Calculated properties

Q: What does DFT-PBEsol give for Sn3SeTe2 [P-3m1] (+1% axial strain in the [0001] direction)?
A: The E(ε) − E(0) is 0.420 meV/atom and the uniaxial stress (tension positive) is 0.468 GPa.

Task: estimate the MACE-MPA-0 (machine-learned potential) result for Ti6CoPd [Pm-3].
Answer: bulk modulus B_0 134 GPa

Task: estimate the HSE06+BSE result for ScB3N4 [P-43m].
Answer: binding energy E_b of the lowest-energy direct exciton 0.326 eV and BSE refractive index at 589 nm 2.493

Task: estimate the MS-PBEl result for the Fe-Ga-Al compound Fe3GaAl2 [P4/mmm] (remark: doubtful).
Answer: net magnetic moment μ 0.4 μ_B/atom

Task: estimate the EAM (force field) result for WTa5Al2 [P-4m2].
Answer: volume 18 Å^3/atom

Task: estimate the hybrid DFT (HSE06) result for the W-Mo-Ru-Ir compound WMoRu5Ir [C2] (remark: doubtful: it includes the strain energy of another functional's geometry).
Answer: configurational energy (Amm2 ordering taken as zero) 0.326 meV/atom

Task: estimate the PET-OMat-S (machine-learned potential) result for LiNbS2 [P-6m2].
Answer: frequency of the lowest Γ-point optical mode (negative values denote imaginary frequencies) 198.8 cm⁻¹

Q: What does DFT (r2SCAN) give for the Y-Mg-Al compound Y3Mg4Al2 [C2/m] (lattice parameters set to Y3In4Al2 values)?
A: The calculated bandgap energy is 0.0 eV.

Task: estimate the hybrid DFT (HSE06) result for the sodium lithium scandium sulfide NaLiSc2S4 [P3m1] (at a pressure of 16 GPa).
Answer: volume change -17.11 %

Task: estimate the rSCAN result for 1T-ZrTe2 (-0.8% axial strain in the [1-100] direction).
Answer: calculated bandgap energy 0.0 eV

Task: estimate the DFT (LDA) result for the magnesium lead phosphide MgPbP2 [I-42d] (+2.4% axial strain in the [001] direction).
Answer: harmonic average of the effective mass of holes over crystal directions 0.114 m0 and median energy of optical transitions 2.394 eV

Q: What does DFT-PBEsol give for ordered Li3As0.5Sb0.5 [P-6m2]?
A: The volume is 18 Å^3/atom.

Q: What does rev-vdW-DF2+SOC give for HfNI [P4/nmm] (lattice parameters set to UNI values)?
A: The calculated bandgap energy is 1.6 eV.

Q: What does PET-OMat-S (machine-learned potential) give for the Sc-Rh-Al compound ScRh4Al3 [Pmmm]?
A: The bulk modulus B_0 is 175 GPa.

In the lab, unstrained Np (β, P4/nmm) shows a band gap of 0 eV (metallic, no gap).
Task: estimate the PBEsol+SOC result for Np [P4/nmm] (under biaxial strain of +3.6% in the (001) plane).
Answer: calculated bandgap energy 0.0 eV

Task: estimate the HSE06+D3 result for C10H16N2S2 [P-1] (at 1 GPa).
Answer: volume 9 Å^3/atom

Task: estimate the r2SCAN0 result for CsSbN2 [Fd-3m].
Answer: calculated bandgap energy 2.4 eV

Task: estimate the SevenNet-0 (machine-learned potential) result for Sc2Mo2BC2 [P1].
Answer: E_f -0.4 eV/atom

In experiments on CsBr (Pm-3m), the band gap is 7.3 eV.
Task: estimate the vdW-DF2 result for CsCl-type CsBr [Pm-3m].
Answer: calculated direct gap E_g,dir 4.085 eV

Task: estimate the DFT (r2SCAN) result for MgSc2Ir [P4/mmm].
Answer: bulk modulus B_0 72 GPa

Q: What does MACE-MPA-0 (machine-learned potential) give for the titanium tantalum vanadium carbide Ti2TaV3C4 [P-3m1]?
A: The E_f is -0.5 eV/atom.

Task: estimate the TASK result for the potassium zinc cobalt hydride KZnCoH6 [P312] (at a pressure of 5 GPa).
Answer: effective mass of electrons 1.21 m0

Task: estimate the DFT (r2SCAN) result for HoIn2O4Cl [P4/mmm] (remark: doubtful: the cell isn't fully relaxed).
Answer: net magnetic moment μ 0.5 μ_B/atom

Q: What does PET-OMAD-S (machine-learned potential) give for ordered Mg0.5Cd0.5Te [Amm2] (+2% axial strain in the [010] direction)?
A: The volume is 34 Å^3/atom.

Q: What does DFT (LDA) give for the Ni-Pt-Ag-Al compound NiPt2AgAl4 [Pmmm]?
A: The calculated bandgap energy is 0.0 eV.

Q: What does DFT (LDA) give for the cesium sodium cadmium fluoride CsNa2CdF5 [Immm]?
A: The volume is 15 Å^3/atom.

Task: estimate the PBEsol+U result for the strontium cadmium oxide Sr3CdO4 [Pm-3m].
Answer: calculated bandgap energy 0.6 eV

Q: What does TPSS give for La2Mo2C3 [C2/m] (on the lattice of Y2Mo2C3)?
A: The electronic density of states near the Fermi level (within about 0.2 eV) is 0.447 states/eV per atom.

Task: estimate the MACE-MPA-0 (machine-learned potential) result for rock-salt ScN (under biaxial strain of +0.5% in the (001) plane).
Answer: frequency of the lowest Γ-point optical mode (negative values denote imaginary frequencies) 274.4 cm⁻¹

Task: estimate the PBE0 result for the gallium indium nitride Ga4In3N7 [R3m].
Answer: volume 13 Å^3/atom

Task: estimate the SevenNet-0+D3(BJ) (machine-learned potential) result for the copper manganese titanium sulfide Cu2MnTiS4 [Fmm2].
Answer: shear modulus (VRH average) 10.09 GPa, Hill-averaged Young's modulus 28.73 GPa, maximum zone-centre phonon frequency ω_max of the modelled cell 411.2 cm⁻¹, ν_H 0.423, longitudinal wave velocity of the polycrystalline aggregate 4.331 km s⁻¹ and aggregate shear-wave velocity V_S 1.579 km s⁻¹

Q: What does DFT (r2SCAN) give for the lead hafnium zirconium fluoride Pb2HfZrF12 [C222]?
A: The harmonic average of the effective mass of holes over crystal directions is 0.914 m0.